Simulation summary

V3As2 (P4/m), -1.5% biaxial strain in the (110) plane
functional: CHGNet 0.3.0 (machine-learned potential)
volume: 14.5 Å³/atom
observed: unstrained V3As2 (P4/m): volume 14.78 Å³/atom (diffraction)

trigonal Hf2SnS4Se2 (#156)
functional: r²SCAN+D3(BJ)
volume: 23.5 Å³/atom

cubic AgCdF3 (#221)
functional: DFT-PBEsol
volume: 16.1 Å³/atom

triclinic Cs2NaLi2Br5 (#1), ε_[100] = -3%, uniaxial
functional: PET-OMAD-S+D3(BJ) (machine-learned potential)
volume: 29.3 Å³/atom

trigonal KSc2Br6 (#162)
functional: DFT-PBEsol
volume: 32.8 Å³/atom

monoclinic Al3Ga3S6TeSe2 (#8), +2% biaxial strain parallel to (001)
functional: hybrid DFT (HSE06)
volume: 24.4 Å³/atom

triclinic Cu4ZnCdSi2S4Se4 (#1), ε_[010] = -1%, uniaxial
functional: DFT (r2SCAN)
volume: 20.0 Å³/atom

tetragonal La4BiS7 (#115), at 1 gigapascals
functional: hybrid DFT (HSE06)
volume: 23.6 Å³/atom

HgMn6Te7 (I-4m2)
functional: DFT-PBEsol
volume: 30.8 Å³/atom

rock-salt gallium telluride (#225), ε_[001] = -0.75%, uniaxial
functional: rSCAN
volume: 24.9 Å³/atom
observed: unstrained GaTe (C2/m): volume 29.94 Å³/atom (diffraction)

orthorhombic Ti2MoGe2Si4 (#21)
functional: PET-OMat-S (machine-learned potential)
volume: 14.5 Å³/atom

orthorhombic MoCr2C (#63), ε_[100] = +1.5%, uniaxial
functional: PET-OMat-S (machine-learned potential)
volume: 10.7 Å³/atom

orthorhombic SnCd3SeTe3 (#38)
functional: PET-OMat-S (machine-learned potential)
volume: 34.0 Å³/atom

tetragonal LiAgSn2Te2F2 (#115)
functional: hybrid DFT (HSE06)
volume: 21.6 Å³/atom

orthorhombic lanthanum cobaltite (#74)
functional: DFT-PBEsol
volume: 10.9 Å³/atom
observed: LaCoO3 (Pm-3m): volume 11.15 Å³/atom (diffraction)

trigonal palladium ditelluride (#164), +3% biaxial strain parallel to (10-10)
functional: DFT-PBEsol
volume: 24.8 Å³/atom
observed: unstrained PdTe2 (P-3m1): volume 23.90 Å³/atom (113 K, diffraction)